First-principles data

KScRu2O6 (Imm2), (100) surface, 11.3 Å film by r2SCAN -> work function φ 5.1 eV
palmierite-type Ba3Nb2O8 (R-3m), scandium atom occupying a niobium lattice site (ScNb), 1-in-4 replacement by HSE06 -> calculated widest gap in the density of states around EF 3.780 eV, calculated highest occupied to lowest unoccupied eigenvalue gap 1.056 eV, net magnetic moment of the simulation cell (spin only) 2 μ_B, maximum spin magnetic moment on a single atom 0.599 μ_B
SrLa2S2F4 (I4/mmm), (100) facet, 6.0 Å thick film by r2SCAN -> IP 4.5 eV
Ga2Al3P4As (Imm2), (010) facet, 3.9 Å thick film by rSCAN -> calculated energy gap 2.3 eV
BaSrCa4P2Sb2 (I4mm) by SevenNet-l3i5 (machine-learned potential) -> E_f -1.0 eV atom⁻¹
NbWMo (I4mm), (110) facet, 11.2 Å thick film by r2SCAN -> work function φ 4.5 eV
PtNi3Ge2 (P4mm) by HISS -> mean density of states in a window of roughly ±0.4 eV centred on EF 0.148 states/eV per atom, isotropic shear modulus μ (Hill approximation) 59.27 GPa, Hill-averaged Young's modulus 162.3 GPa, elastic constant C11 250.4 GPa, elastic constant C12 192.6 GPa, elastic constant C13 153.9 GPa
ZrSeTe (Cm), two-dimensional crystal, 2-layer slab by r2SCAN+D3(BJ) -> mean nearest-neighbor separation 2.750 Å, geometric thickness (center to center of the outermost atoms) 10.24 Å, mean layer spacing 6.547 Å
Au2Ag3, (100) film, about 10 Å thick, with Cd for the outermost Ag by HSEsol (remark: doubtful) -> mean density of states in a window of roughly ±0.2 eV centred on EF 0.276 states/eV per atom
Sn2PtS6 (C2/m), two-dimensional crystal, 1-layer slab by r2SCAN+D3(BJ) -> mean nearest-neighbor separation 2.463 Å, geometric thickness (center to center of the outermost atoms) 2.981 Å, unit-cell parameter a 3.617 Å, lattice constant b 18.69 Å
Li9NS3 (Pm-3m) by r2SCAN -> unit-cell parameter a 5.484 Å [measured: a = 5.515 Å]
BaTeSe (Imm2) by PBEsol -> mean density of states in a window of roughly ±0.2 eV centred on EF 0.185 states/eV per atom
Ba5Ag2Sn (Fmmm), neutral vacancy on the silver sublattice (VAg) (site 1 of 2), relative to the pure elements, supercell of 32 atoms by MACE-MPA-0 (machine-learned potential) -> formation enthalpy 0.8 eV
VCo2NiSi5 (P3m1), (11-20) facet, 7.5 Å thick film by r2SCAN+rVV10 -> mean density of states in a window of roughly ±0.2 eV centred on EF 0.408 states/eV per atom
BaMgBiH (P4/nmm) by HISS -> calculated lowest direct bandgap 1.787 eV
KRb2SnPbCl8 (P-1) by TM (remark: doubtful: it includes the strain energy of another functional's geometry) -> E_f -1.5 eV atom⁻¹
LuBiO4 (C2/c) by SevenNet-l3i5 (machine-learned potential) (remark: without LO-TO splitting) -> ω_max(Γ) 604 cm⁻¹
Sc2Zr2O7 (C2/m), (010) facet, 13.3 Å thick film by rSCAN (remark: doubtful: it includes the strain energy of another functional's geometry) -> surface formation energy 1.2 J/m2
Mn2Ga3 (P4/m) by MACE-MPA-0 (machine-learned potential) (remark: without LO-TO splitting) -> ω_max(Γ) 207 cm⁻¹
Be2SnGeP4 (I-4) by SevenNet-l3i5+D3(BJ) (machine-learned potential) -> min. optical phonon freq. at Γ (imag. as negative) 103.2 cm⁻¹
HfZr3Ta2N6 (Cm), neutral Zr vacancy (site 1 of 3), 36-atom cell by r2SCAN -> average outward relaxation of the first-neighbor shell around the defect 0.064 Å, largest host-atom relaxation distance 0.085 Å
Pd4AgO8 (C2/m), (110) surface, 10.4 Å film by r2SCAN -> mean density of states in a window of roughly ±0.2 eV centred on EF 0.559 states/eV per atom
Ta3VCr7Al (P3m1), neutral Ta vacancy (next to 1 Al, 12 Cr and 3 Ta), 36-atom cell by r2SCAN -> average outward relaxation of the first-neighbor shell around the defect -0.026 Å, largest host-atom relaxation distance 0.074 Å
YMn2GeSi, thin (100)-oriented layer, about 8 Å thick, with iron in place of the outermost manganese by AM05 -> mean density of states in a window of roughly ±0.2 eV centred on EF 0.740 states/eV per atom, spin polarisation near the Fermi level -20.86 %, maximum spin magnetic moment on a single atom 1.934 μ_B
Al4NAs3 (C2), neutral nitrogen-on-arsenic antisite (NAs) (site 1 of 2), relative to the pure elements, supercell of 48 atoms by r2SCAN (remark: doubtful: it includes the strain energy of another functional's geometry) -> formation enthalpy -1.5 eV
Cu3AsS4 (Pmn21), Ir substituting for As, 1 in 4 by r2SCANh+SOC -> calculated widest gap in the density of states around EF 0.827 eV, calculated highest occupied to lowest unoccupied eigenvalue gap 0.827 eV [measured: undoped Cu3AsS4 (Pmn21): band gap = 1.24 eV]
Ir2PdSn4 (R-3m), (10-11) facet, 7.2 Å thick film by HSE06 (remark: doubtful: it includes the strain energy of another functional's geometry) -> surface formation energy 0.9 J/m2
Ti7VC4 (R3m) by r2SCAN -> unit-cell parameter a 6.040 Å, unit-cell parameter c 14.86 Å
Ti2CO (I41/amd), Si substituting for C, 1 in 8 by OFR2 -> mean density of states in a window of roughly ±0.4 eV centred on EF 0.409 states/eV per atom
MgZrCo (Cmcm), neutral vacancy on the cobalt sublattice (VCo), calculated in a cell of 36 atoms by HSE06 -> mean density of states in a window of roughly ±0.4 eV centred on EF 0.494 states/eV per atom
LuClBr2 (C2/m) by r2SCAN+D3(BJ) -> bulk modulus B0 12 GPa
BaSrPdAg (F-43m), (110) facet, 13.5 Å thick film by PBEsol -> surface formation energy 0.5 J/m2